Simulation summary

[GGA-PBEsol] rock-salt CaS [Fm-3m]: bulk modulus = 62 GPa; vs expt.: bulk modulus = 56.7 GPa (oldhamite, XRD under pressure)
[r²SCAN] tetragonal potassium hydrogen difluoride: formation energy = -2.44 eV/atom; vs expt.: formation enthalpy = -2.404 eV/atom (298.15 K)
[GGA-PBEsol] antifluorite Rb2S [Fm-3m]: Poisson's ratio (Hill average) = 0.302, longitudinal speed of sound in a polycrystal = 3.084 km/s, transverse speed of sound in a polycrystal = 1.641 km/s, elastic Debye temperature = 162.8 K
[r²SCAN] Mo2TaWN2 [P4mm]: density = 13.34 g/cm³, mean distance to the nearest neighbour = 2.165 Å, lattice constant a = 3.058 Å, lattice constant c = 7.783 Å, mean distance from the Mo site to its first shell of neighbours = 2.153 Å
[GGA-PBE] Hf2CuAl [Fm-3m] (remark: doubtful: it includes the strain energy of another functional's geometry): formation energy = -0.20 eV/atom
[PET-OMAD-S (machine-learned potential)] CaRh2Ge2 [I4/mmm]: formation energy = -0.84 eV/atom
[GGA-PBEsol] antifluorite Li2Te [Fm-3m]: volume = 22.3 Å³/atom; vs expt.: volume = 22.93 Å³/atom (diffraction)
[MACE-MPA-0 (machine-learned potential)] TaAs (tantalum arsenide) [P-62m]: formation energy = 0.13 eV/atom
[PET-OMAD-S (machine-learned potential)] Ta2RuPt [I4/mmm]: bulk modulus = 254 GPa
[HSE] zinc-blende silicon carbide: calculated band gap = 2.25 eV; vs expt.: band gap = 2.2 eV (3C, 298 K)
[optB88-vdW] alpha-scandium: volume = 24.0 Å³/atom; vs expt.: volume = 25.00 Å³/atom (diffraction)
[GGA-PBEsol] CoRuAl2 [P4/mmm], periodic 1/1 multilayer: elastic Debye temperature = 577.9 K